- SrCaCdF6 [P-3m1]: HSE06 calculated least direct gap 6.50 eV, calculated band gap with spin-orbit coupling 6.00 eV
- wurtzite BeO: r2SCAN+U calculated least direct gap 8.55 eV; vs experiment: band gap = 10.6 eV (wurtzite)
- Bi$_2$PbS$_4$ [Pnma]: HSE06 calculated least direct gap 1.68 eV
- C$_5$N$_{10}$RbY$_3$ [P2$_1$/m]: HSE06 calculated least direct gap 3.76 eV
- Ra3SnSi3Se [Cc]: HSE06 calculated least direct gap 1.26 eV, calculated band gap with spin-orbit coupling 1.26 eV
- GeSi3 [R-3m]: HSE06 calculated least direct gap 0.96 eV, calculated band gap with spin-orbit coupling 0.92 eV, density 3.14 g/cm³, energy above competing phases 9 meV/atom
- AuO$_2$Y [P6$_3$/mmc]: HSE06 calculated least direct gap 3.65 eV
- CdIn2S4 [Imma]: r2SCANh calculated least direct gap 1.35 eV, calculated band gap with spin-orbit coupling 1.35 eV, density 4.84 g/cm³, energy above competing phases 53 meV/atom; vs experiment: CdIn2S4 (Fd-3m): smallest direct gap = 2.62 eV (300 K, absorption), band gap = 2.21 eV (300 K, indirect, reflectivity); CdIn2S4 (spinel, Fd-3m): density = 4.93 g/cm³
- Al$_2$GaN$_3$ [Cmc2$_1$]: HSE06 calculated least direct gap 4.78 eV; vs experiment: Al2GaN3 (alloy, P63mc): band gap = 4.87 eV (film, optical transmittance and reflectance)
- Au$_2$BaSe$_4$Si [I222]: HSE06 calculated least direct gap 1.55 eV
- As$_2$MoTe$_2$ [P3]: HSE06 calculated least direct gap 1.28 eV, calculated band gap with spin-orbit coupling 1.10 eV
- O$_5$Sc$_2$Se$_2$Ti$_2$ [I4/mmm]: HSE06 calculated least direct gap 1.29 eV
- B$_4$Cs$_3$Na$_9$O$_{12}$ [Cm]: r2SCAN calculated least direct gap 3.62 eV
- HfMg$_2$O$_4$ [P4$_1$22]: HSE06 calculated least direct gap 6.62 eV
- BaSeSrTe [R3m]: HSE06 calculated least direct gap 2.96 eV, calculated band gap with spin-orbit coupling 2.16 eV
- AsIn$_7$P$_6$ [Cmc2$_1$]: r2SCAN+rVV10 calculated least direct gap 0.93 eV
- AlInSe$_3$ [Cc]: HSE06 calculated least direct gap 2.18 eV, calculated band gap with spin-orbit coupling 2.14 eV
- KNbTeO6 [Ima2]: HSE06 calculated least direct gap 4.43 eV
- As$_2$CaPbZn [R$\bar{3}$m]: HSE06 calculated least direct gap 0.39 eV
- LiCuSiS3 [Cc]: HSE06 calculated least direct gap 3.15 eV
- uranyl sulphate [P2<sub>1</sub>/c]: HSE06 calculated least direct gap 4.09 eV
- BiKSTe [P2$_1$/m]: HSE06 calculated least direct gap 2.18 eV, calculated band gap with spin-orbit coupling 1.01 eV
- BaLi$_2$SnTe$_4$ [I$\bar{4}$2m]: r2SCAN+rVV10 calculated least direct gap 0.81 eV
- FNSr$_2$ [R$\bar{3}$m]: HSE06 calculated least direct gap 2.77 eV, calculated band gap with spin-orbit coupling 2.65 eV
- Na$_2$O$_7$Si$_3$ [P$\bar{4}$2$_1$m]: HSE06 calculated least direct gap 6.63 eV
- AlHg$_2$LiO$_4$ [Pma2]: HSE06 calculated least direct gap 3.30 eV
- As$_2$P$_2$S$_7$ [P2$_1$/c]: HSE06 calculated least direct gap 3.40 eV, calculated band gap with spin-orbit coupling 3.27 eV
- As$_2$GaIn$_3$Li$_2$Se$_2$Te$_2$ [P$\bar{4}$m2]: HSE06 calculated least direct gap 0.88 eV, calculated band gap with spin-orbit coupling 0.69 eV
- h-GaTe: HSE06+D3 calculated least direct gap 1.46 eV, calculated band gap with spin-orbit coupling 0.48 eV, density 5.69 g/cm³, energy above competing phases 7 meV/atom; vs experiment: GaTe (P63/mmc): smallest direct gap = 1.45 eV (film, optical transmission); GaTe (monoclinic, C2/m): density = 5.44 g/cm³
- AlBO$_3$ [Pnma]: HSE06 calculated least direct gap 7.69 eV
- Al$_3$C$_3$Y [P$\bar{3}$1m]: r2SCAN calculated least direct gap 0.82 eV
- Ag$_2$As$_2$Ba$_5$S [C2/m]: HSE06 calculated least direct gap 1.44 eV, calculated band gap with spin-orbit coupling 1.11 eV